Calculated properties

At the DFT-LDA level, tetragonal Ti3FeCoIr (I4/mmm) shows a theoretical band gap of 0.0 eV. At the BLYP level, the point defect Hg_In in cubic In2Ge2O7 (indium germanate) (Fd-3m) (substituted fraction x = 1/8) shows a net spin moment of the cell of 0.999 μB and a largest spin moment on one atom of 0.102 μB. According to HSE06 hybrid DFT, In5Al2SiSb6 (P1) (close pair) (remark: doubtful) has a theoretical widest gap near the Fermi level of 0.740 eV. At the r2SCAN+rVV10 level, a (11-20) slab of trigonal Mg2NiO3 (P-3m1) (film thickness 6.0 Å) shows an ionization potential of 4.3 eV. According to GGA-PBEsol, orthorhombic Ce4B3C5 (Pmm2) has a volume of 13 Å³/atom. At the PET-OMat-S (machine-learned potential) level, tetragonal NiIn3AuAg (I4/mmm) shows a volume of 20 Å³/atom. At the r2SCAN+D3(BJ) level, Sb substituting for Ti in TiMoSSe3 (P-6m2) (1 in 6) shows a lattice constant a of 3.376 Å, a lattice constant c of 25.38 Å, a mean distance from the doped site to its 6 nearest neighbours of 2.683 Å and a change in volume per atom of 1.694 %. At the AM05 level, monoclinic ordered Sr2ZnSb0.5P1.5 (Cm) shows a theoretical band gap of 0.7 eV. At the DFT-LDA level, tetragonal MgLaPdSi2 (I-4m2) (remark: doubtful: it includes the strain energy of another functional's geometry) shows a formation energy of -0.8 eV/atom. According to revM11, monoclinic BaCaLaNbO6 (Cm) has a theoretical band gap of 10.8 eV. At the r2SCAN meta-GGA level, tetragonal Nb3In (P4/mmm) shows a volume of 19 Å³/atom. Measurements on Nb3In (Pm-3n) find a volume of 18.64 Å³/atom (diffraction). According to r2SCAN meta-GGA, the point defect V_Ba[0] in orthorhombic Ba2Lu2O5 (Ima2) (36 atoms/cell) (remark: doubtful) has a net spin moment of the cell of 0.333 μB and a largest spin moment on one atom of 0.146 μB.